[rev-vdW-DF2] BaMn2As2 in I4/mmm: longitudinal wave velocity vl = 3.97 km/s, shear wave velocity = 2.31 km/s, Debye temperature θD = 273 K; vs experiment: Debye temperature = 246 K (tetragonal ThCr2Si2-type, calorimetric, low-temperature heat capacity)
[r2SCAN] spinel MnCr2S4 in Fd-3m: longitudinal wave velocity vl = 6.13 km/s, shear wave velocity = 3.18 km/s, Debye temperature θD = 399 K
[rev-vdW-DF2] Ga4Mn in Im-3m: longitudinal wave velocity vl = 5.26 km/s, shear wave velocity = 3.18 km/s, Debye temperature θD = 404 K; vs experiment: Debye temperature = 389 K (cubic PtHg4 type, calorimetric, relaxation calorimetry)
[r2SCAN+D3] hexagonal close-packed zinc: longitudinal wave velocity vl = 4.47 km/s, shear wave velocity = 2.52 km/s, Debye temperature θD = 339 K; vs experiment: longitudinal speed of sound = 4187 m/s (293 K, rolled), transverse speed of sound = 2.41 km/s (polycrystal, 293 K), Debye temperature = 308 K (calorimetric, from low-temperature heat capacity)